GaAlP2 (space group P3m1), +0.8% uniaxial strain along [0001] by BLYP -> hole eff. mass (directional harmonic avg.) 0.270 m0
nickel trialuminide (space group #65) by DFT-r2SCAN -> mean atomic volume 14 Å³/atom
CSi9 (space group #8), uniaxial strain ε = -3.6% along [001] by DFT-r2SCAN -> mean atomic volume 17 Å³/atom
SbAuPdSn (space group P3m1) by DFT-PBEsol -> min. optical phonon freq. at Γ (imag. as negative) 65.69 1/cm
O2-type LCO by DFT-PBEsol (remark: doubtful) -> one-third of the trace of the high-frequency dielectric tensor 8.863, direction-averaged n(0) 2.977
BST50 (space group #123), -2.4% biaxial strain parallel to (100) by CHGNet 0.3.0 (machine-learned potential) -> total energy per atom referenced to zero strain 13.84 meV atom⁻¹, half-trace of the in-plane stress tensor (compression negative) -7.636 GPa
wurtzite MgO (space group P63mc) by DFT-PBE -> mean atomic volume 12 Å³/atom [lab value: MgO (Fm-3m): volume = 9.34 Å³/atom (diffraction)]
Hg3SnS2Te2 (space group P4/mmm) by PET-OMat-S (machine-learned potential) -> mean atomic volume 27 Å³/atom
Fe2CoPt5Ni2 intermetallic (space group #99), -0.5% biaxial strain parallel to (100) by DFT-PBE -> magnetization M 1.1 μB per atom
ordered WS1.5Te0.5 (space group #44), uniaxial strain ε = -0.5% along [100] by PET-OMat-S+D3(BJ) (machine-learned potential) -> mean atomic volume 19 Å³/atom
PbSnSSe (space group #6) by rev-vdW-DF2 -> average electron effective mass 0.20 m0
PbSi5C3Ge3 (space group #156), at a pressure of 4 GPa by rev-vdW-DF2 -> volume strain ε_V -5.316 %